rhombohedral Bi2MgO6Ti in R-3, +1% biaxial strain in the (0001) plane by DFT (PBEsol) → cell volume per atom 12.4 A^3/atom
cubic MgO8Pt6Zn in Pm-3 by MACE-MPA-0 (machine-learned potential) (remark: without LO-TO splitting) → highest-frequency Γ mode without LO–TO splitting 551 cm⁻¹
SnMoS4 in P-3m1 by rev-vdW-DF2 → lattice parameter along the a axis 3.476 Å, c 11.56 Å, crystallographic density D_x 4.709 g/cm3, average distance from each atom to its closest neighbor 2.503 Å
FeBC in P63mc, on the lattice of OsBC by optB86b-vdW → net magnetization 0.93 μ_B/atom
cubic MgMn in Pm-3m by DFT (PBEsol) (remark: not the ground state) → net magnetization 1.63 μ_B/atom
rhombohedral LaO12Sb5 in R-3m, +2.4% biaxial strain in the (0001) plane by HSEsol → calculated direct band gap 4.381 eV
cubic Al2Mo in Fm-3m, on the lattice of Al2Cu by DFT (PBE) → average DOS within approximately ±0.2 eV of the Fermi level 1.086 states/eV per atom, mean magnitude of the group velocity on the Fermi surface 3.708 10⁵ m/s, spin polarisation of the electronic states near the Fermi level -8.31 %
α-silver antimony disulfide in C2/c by r2SCAN meta-GGA → cell volume per atom 24.2 A^3/atom [expt.: volume = 23.17 Å³/atom (diffraction)]
orthorhombic CdMnO4 in Imma, at 9 GPa by DFT (PBEsol) → average DOS within approximately ±0.4 eV of the Fermi level 0.143 states/eV per atom, spin polarisation of the electronic states near the Fermi level -10.68 %, largest atomic spin magnetic moment 2.613 μB
GaAlN2 in R3m, +2.25% shear strain between [11-20] and [1-100] by SevenNet-0 (machine-learned potential) (remark: without LO-TO splitting) → highest-frequency Γ mode without LO–TO splitting 672 cm⁻¹
orthorhombic Al3CoTaTi in Amm2, +0.75% biaxial strain in the (010) plane by vdW-DF-cx → average DOS within approximately ±0.2 eV of the Fermi level 0.462 states/eV per atom, strain energy 1.027 meV per atom, mean in-plane stress σ_∥ (positive = tensile) 1.424 GPa
tetragonal HfO6Sr2Ti in P4/mmm by DFT-LDA → cell volume per atom 12.5 A^3/atom
orthorhombic HfO6Si2 in C222, +2% uniaxial strain along [010], other dimensions held by DFT (PBE) → average distance from each atom to its closest neighbor 1.671 Å, shortest Hf nearest-neighbour distance 1.957 Å, maximum distance from Hf to its first-shell neighbors 1.957 Å
tetragonal copper dialuminide (CuAl2) in I4/mmm by WC → average DOS within approximately ±0.2 eV of the Fermi level 0.345 states/eV per atom, mean magnitude of the group velocity on the Fermi surface 11.52 10⁵ m/s
6H-SiC in P63mc, +1.6% biaxial strain in the (0001) plane by DFT (PBE) → cell volume per atom 10.9 A^3/atom [expt.: unstrained SiC (6-layer polytype, P63mc): volume = 10.36 Å³/atom (diffraction)]
monoclinic ordered Cd0.75Zn0.25S in Pm, -0.5% biaxial strain in the (001) plane by DFT (PBE) → conduction-band effective mass 0.14 mₑ
orthorhombic CNNb2 in Pmm2, +1% biaxial strain in the (100) plane by DFT (PBE) → min. optical phonon freq. at Γ (imag. as negative) 176.9 cm⁻¹
monoclinic AlGa6N7 in C2/m, -0.5% biaxial strain in the (100) plane by SevenNet-l3i5 (machine-learned potential) → cell volume per atom 9.5 A^3/atom
tetragonal GdRhSb2 in P4/nmm by PBE+U → lattice parameter along the a axis 4.382 Å, c 9.801 Å
rhombohedral Co3PtSi4 in R3 by GFN1-xTB (tight binding) → cell volume per atom 12.6 A^3/atom
CsCl-type RuTi by DFT (PBE) → average DOS within approximately ±0.2 eV of the Fermi level 0.274 states/eV per atom, mean magnitude of the group velocity on the Fermi surface 6.337 10⁵ m/s
rhombohedral thallium arsenic selenide (Tl3AsSe3) in R3m by GW (G₀W₀@PBE) → calculated VBM–CBM gap 1.23 eV [expt.: band gap = 1.3 eV]
trigonal C3Nb2Si3Sn2 in P3m1 by rev-vdW-DF2 → enthalpy of formation 0.41 eV/atom
monoclinic ordered CdSe0.75Te0.25 in Cm, +1.12% shear strain between [010] and [100] by bond-order (force field) → strain energy 0.195 meV per atom, shear stress τ 0.194 GPa